First-principles data

Calculations on rhombohedral Cu3K2RbAs2 (R-3m) with r2SCAN+D4 yield a formation energy per atom of -0.35 eV/atom. Calculations on Sr6SnSiO2 (Fm-3m) with HSE06 hybrid DFT (remark: doubtful: it includes the strain energy of another functional's geometry) yield a ΔE_mix vs. Pm-3m Sr3SnO and Pm-3m Sr3SiO of 5.041 meV/atom. Calculations on MnInGaTe4 (I-4) with r2SCAN meta-GGA (remark: not the ground state) yield a stiffness matrix element C33 of 42.00 GPa, a stiffness matrix element C44 of 20.81 GPa, a highest spin magnetic moment among all atomic sites of 4.517 μB, a VRH Poisson's ratio of 0.266, an isotropic aggregate VP of 3.057 km/s and a speed of sound (shear waves, polycrystal) of 1.726 km/s. Calculations on tetragonal Zn2Mg2Ba (I4/mmm) with DFT (PBEsol) yield a V/N of 25.1 A^3/atom. With HISS, we obtain for tetragonal RhPtHf4 (P4/mmm) a computed band-gap energy of 0.00 eV. With r2SCAN meta-GGA, we obtain for orthorhombic HfSH2 (Pmn2_1) (on the lattice of HfSeH2) (remark: without LO-TO splitting) a highest phonon wavenumber at q = 0 (without LO–TO splitting) of 1421 cm⁻¹. Calculations on Sr3AsBr3 (Pm-3m) with HSE06 hybrid DFT yield a V/N of 35.1 A^3/atom. Calculations on trigonal WTiBaO6 (P312) with LDA+U yield a V/N of 14.3 A^3/atom. Calculations on scrutinyite-type tin(IV) oxide with revM06 yield a computed Eg^dir of 5.448 eV. Experiment gives SnO2 (Pbcn) a band gap of 3.74 eV (film, optical transmission). With DFT (PBEsol), we obtain for tetragonal CuAg2W (P4/mmm) a V/N of 14.9 A^3/atom. Calculations on monoclinic Pt3HfS3Se5 (Pm) with HISS yield a computed band-gap energy of 1.07 eV. With HSE06 hybrid DFT, we obtain for rhombohedral AlGaP2 (R3m) (remark: doubtful: it includes the strain energy of another functional's geometry) an energy difference ΔE with respect to the P-4m2 phase of -1.00 meV/atom. Calculations on Bi2S3 (P21/c) with DFT-LDA yield a V/N of 24.0 A^3/atom. Experimentally, Bi2S3 (Pnma) has a volume of 24.91 Å³/atom (diffraction). With r2SCAN meta-GGA, we obtain for wurtzite boron monoarsenide (P6_3mc) (-4.5% uniaxial strain along [0001]) an average lateral strain of 0.316 %. Calculations on trigonal Ti3ZrC2S2 (P3m1) with r2SCAN meta-GGA yield a density of electronic states g(E) within roughly 0.2 eV on either side of the Fermi level of 0.253 states/eV per atom. Calculations on wurtzite beryllium monosulfide (P6_3mc) (+2% biaxial strain in the (0001) plane) with r2SCAN meta-GGA (remark: without LO-TO splitting) yield a highest phonon wavenumber at q = 0 (without LO–TO splitting) of 594 cm⁻¹. With AM05, we obtain for tetragonal AlCuV2 (P4/mmm) a V/N of 12.8 A^3/atom. Calculations on orthorhombic Zn2CuPd (Pmmn) with DFT (PBEsol) yield a K0 of 150 GPa. Calculations on tetragonal hafnium(IV) chloride (I-42m) with HSE06+D3 yield a computed band-gap energy of 6.35 eV. Calculations on rhombohedral Sc3Sb2 (R-3m) (on the lattice of Sc3Bi2) with DFT-LDA yield a computed band-gap energy of 0.00 eV. Calculations on tetragonal Fe4V (I4/mmm) with DFT (PBEsol) (remark: doubtful) yield a formation energy per atom of -0.08 eV/atom. With DFT (PBEsol), we obtain for orthorhombic PtIrSi2 (Pmc2_1) a lowest optical-branch frequency at the BZ center (negative for an imaginary mode) of 63.01 cm⁻¹, an electron-phonon coupling constant λ of 0.293 and a mean free path of electrons at room temperature of 10.45 nm. Calculations on monoclinic Cr5Ti (C2/m) (-1.6% biaxial strain in the (010) plane) with DFT (PBEsol) yield a V/N of 11.6 A^3/atom. Calculations on tetragonal AuNiRu4 (P4/mmm) with GAM (remark: without LO-TO splitting) yield a highest phonon wavenumber at q = 0 (without LO–TO splitting) of 252 cm⁻¹. With MACE-MPA-0 (machine-learned potential), we obtain for trigonal FeV2 (P-3m1) a V/N of 12.4 A^3/atom. With r2SCAN+SOC, we obtain for MnSc2O (R3m) a density of electronic states g(E) within roughly 0.2 eV on either side of the Fermi level of 0.591 states/eV per atom, a highest spin magnetic moment among all atomic sites of 3.704 μB and a maximum absolute local orbital moment of 0.002 μB. Calculations on tetragonal In4GeSb2Te (I-42m) with r2SCAN meta-GGA yield a formation energy per atom of -0.24 eV/atom. With LDA (VWN), we obtain for tetragonal ZnRb2GeTe4 (I-42m) a computed Eg^dir of 0.791 eV. With r2SCAN+SOC, we obtain for orthorhombic GaPdPt2 (Fmmm) a density of electronic states g(E) within roughly 0.4 eV on either side of the Fermi level of 0.590 states/eV per atom. Calculations on monoclinic Mg4Cd2S5O (Cm) with r2SCAN meta-GGA yield an average bond length from O to its 4 closest atoms of 2.138 Å and an average bond length from S to its 4 closest atoms of 2.472 Å. Calculations on tetragonal TlRbCs2Cl4 (I4/mmm) (-1% uniaxial strain along [001]) with r2SCAN0 yield a computed Eg^dir of 5.955 eV, an elastic strain energy of 0.555 meV/atom and an applied uniaxial stress (σ > 0 for tension) of -0.400 GPa. Calculations on trigonal CdBaO2 (P3_121) (on the lattice of BaZnO2) with HSE06 hybrid DFT yield a computed band-gap energy of 3.26 eV.